Computed values

compound & space group & case & functional & volume [Å³/atom] & experiment \\
\hline
orthorhombic CsMgAgO$_2$ & Cmme & - & DFT-PBEsol & 18.8 & - \\
beta-cristobalite silica & I-42d & +3% axial strain in the [100] direction & DFT-PBEsol & 15.9 & unstrained SiO2 (P3221): volume 12.56 Å³/atom (298 K, diffraction) \\
WNbMo4 & P-3m1 & - & r²SCAN+SOC & 16.0 & - \\
tetragonal Al$_4$CN$_2$O & I-42m & external pressure of 9 GPa & DFT-r2SCAN & 10.3 & - \\
monoclinic InPt$_2$Si$_2$ & C2/m & - & rev-vdW-DF2 & 17.5 & - \\
SrClI & P4/nmm & - & SCAN+rVV10 & 31.4 & - \\
orthorhombic Ba$_2$CuPdSn$_6$ & Amm2 & - & DFT-PBEsol & 26.2 & - \\
orthorhombic LaGaAl$_3$ & Fmm2 & - & PET-OMat-S (machine-learned potential) & 20.9 & - \\
LiLaTe2 & R-3m & - & DFT-HSE06 & 31.5 & - \\
tetragonal AgCu$_2$Br$_4$ & I-4 & - & DFT-r2SCAN & 26.9 & - \\
Al5N2P2As & R3m & - & DFT-HSE06 & 16.5 & - \\
orthorhombic Ga$_2$AsSb & Pmm2 & - & DFT-PBEsol & 25.5 & - \\
tetragonal Ta$_2$NbGa$_2$ & P4/mbm & - & DFT-r2SCAN & 16.5 & - \\
cubic Sc$_3$InO & Pm-3m & - & DFT-r2SCAN & 17.4 & - \\
rhombohedral CdBe$_3$Te$_4$ & R3m & - & AM05 & 25.0 & - \\
half-Heusler MnCoTe & - & -3% axial strain in the [111] direction & DFT-PBEsol & 15.8 & - \\
monoclinic Sc$_2$CuAgSn$_2$S$_6$ & Cm & - & r²SCAN+rVV10 & 21.1 & - \\
MgHg4Se2Te3 & R3m & - & AM05 & 32.5 & - \\
tetragonal CsRbLi$_2$S$_2$ & P4mm & - & PBEsol+D4 & 23.5 & - \\
Mg3Au2Zn & Cmmm & - & DFT-PBEsol & 17.2 & - \\
trigonal Hg$_3$Se$_2$Te & P3m1 & - & sX-LDA & 30.5 & - \\
rhombohedral CaReF$_6$ & R-3 & biaxially strained by -1% in the (11-20) plane & PET-OMat-S (machine-learned potential) & 18.3 & - \\
Ag3VTe4 & P-43m & - & DFT (LDA) & 29.3 & - \\
cubic TiPdZn$_2$ & F-43m & - & PET-MAD-S 1.6 (machine-learned potential) & 14.5 & - \\